DFT results

Crystal  Symmetry  Case  experiment  Theory  Result
P$_2$O$_3$  Fd$\bar{3}$m  -  -  r2SCAN+D3(BJ)  ν$_H$ 0.248; polycrystalline longitudinal sound velocity 2.745 km s⁻¹; transverse elastic wave velocity in the polycrystal 1.590 km s⁻¹; Θ$_D$ (elastic) 206.6 K
zinc-blende SnC  -  -  -  DFT-PBEsol  ν$_H$ 0.232; hardness (Vickers, empirical estimate) 13.21 GPa; polycrystalline longitudinal sound velocity 6.069 km s⁻¹; transverse elastic wave velocity in the polycrystal 3.588 km s⁻¹; Θ$_D$ (elastic) 469.9 K
face-centered cubic Ru  -  -  Ru (P63/mmc): Poisson's ratio 0.245 (single crystal, Hill average of measured single-crystal constants), longitudinal speed of sound 6.78 km/s (single crystal, 295 K); Ru (hcp, P63/mmc): transverse speed of sound 3740 m/s, or 3.74 km/s; Ru (hexagonal, P63/mmc): Debye temperature 600 K (approximate)  DFT-PBEsol  ν$_H$ 0.251; polycrystalline longitudinal sound velocity 7.002 km s⁻¹; transverse elastic wave velocity in the polycrystal 4.036 km s⁻¹; Θ$_D$ (elastic) 562.3 K
zinc-blende GaN  F$\bar{4}$3m  -  Knoop hardness 1830 kgf/mm² (zincblende); GaN (P63mc): longitudinal speed of sound 7.8 km/s (from the single-crystal elastic constants), transverse speed of sound 4.444 km/s (single crystal, average of measured single-crystal elastic constants), Debye temperature 600 K (298 K); GaN (wurtzite, P63mc): Poisson's ratio 0.23  DFT-PBE  ν$_H$ 0.251; hardness (Vickers, empirical estimate) 15.48 GPa; polycrystalline longitudinal sound velocity 7.226 km s⁻¹; transverse elastic wave velocity in the polycrystal 4.165 km s⁻¹; Θ$_D$ (elastic) 605.4 K
rock-salt BaSe  Fm$\bar{3}$m  -  -  DFT-PBE  ν$_H$ 0.254; polycrystalline longitudinal sound velocity 3.638 km s⁻¹; transverse elastic wave velocity in the polycrystal 2.090 km s⁻¹; Θ$_D$ (elastic) 207.7 K
SnZrO$_3$  Pm$\bar{3}$m  -  -  DFT-PBEsol  ν$_H$ 0.301; polycrystalline longitudinal sound velocity 6.695 km s⁻¹; transverse elastic wave velocity in the polycrystal 3.570 km s⁻¹; Θ$_D$ (elastic) 492.7 K
AlSb  F-43m  -  Poisson's ratio 0.268 (isotropic average of measured elastic constants), Knoop hardness 4 GPa, longitudinal speed of sound 4.91 km/s, transverse speed of sound 2.84 km/s, Debye temperature 292 K (referred to 0 K)  DFT (LDA)  ν$_H$ 0.275; hardness (Vickers, empirical estimate) 4.478 GPa; polycrystalline longitudinal sound velocity 4.724 km s⁻¹; transverse elastic wave velocity in the polycrystal 2.630 km s⁻¹; Θ$_D$ (elastic) 284.4 K
GeO$_2$  Pa$\bar{3}$  in the RuO$_2$ lattice  unstrained GeO2 (amorphous): Poisson's ratio 0.209 (298 K); unstrained GeO2 (rutile, P42/mnm): longitudinal speed of sound 8.56 km/s (293 K, Hill average of single-crystal elastic constants, ultrasonic pulse), transverse speed of sound 4.902 km/s (293 K, Hill average of single-crystal elastic constants, ultrasonic pulse), Debye temperature 773.3 K (293 K, from elastic constants, Hill average of single-crystal elastic constants, ultrasonic pulse)  DFT (LDA)  ν$_H$ 0.223; polycrystalline longitudinal sound velocity 7.691 km s⁻¹; transverse elastic wave velocity in the polycrystal 4.591 km s⁻¹; Θ$_D$ (elastic) 722.7 K
zinc-blende GaP  -  -  Poisson's ratio 0.244 (isotropic average of measured elastic constants), Vickers hardness 940 kgf/mm² (sphalerite, 50 g load, square pyramid), longitudinal speed of sound 6.32 km/s (298 K), transverse speed of sound 3.75 km/s, Debye temperature 460 K (zincblende, 300 K)  DFT-PBEsol  ν$_H$ 0.241; hardness (Vickers, empirical estimate) 8.086 GPa; polycrystalline longitudinal sound velocity 6.137 km s⁻¹; transverse elastic wave velocity in the polycrystal 3.586 km s⁻¹; Θ$_D$ (elastic) 435.6 K
KLaTi$_2$O$_6$  Fm$\bar{3}$m  -  -  DFT-PBEsol  ν$_H$ 0.255; polycrystalline longitudinal sound velocity 8.113 km s⁻¹; transverse elastic wave velocity in the polycrystal 4.655 km s⁻¹; Θ$_D$ (elastic) 677.3 K
cubic BaZrO3  Pm-3m  on the lattice of SrZrO3  unstrained BaZrO3 (Pm-3m): Poisson's ratio 0.31, Debye temperature 544 K (from elastic constants, ultrasonic pulse echo)  DFT-PBEsol  ν$_H$ 0.264; polycrystalline longitudinal sound velocity 7.205 km s⁻¹; transverse elastic wave velocity in the polycrystal 4.080 km s⁻¹; Θ$_D$ (elastic) 559.2 K
α-CsPbBr$_3$  -  -  -  DFT-PBEsol  ν$_H$ 0.323; polycrystalline longitudinal sound velocity 2.656 km s⁻¹; transverse elastic wave velocity in the polycrystal 1.357 km s⁻¹; Θ$_D$ (elastic) 131.6 K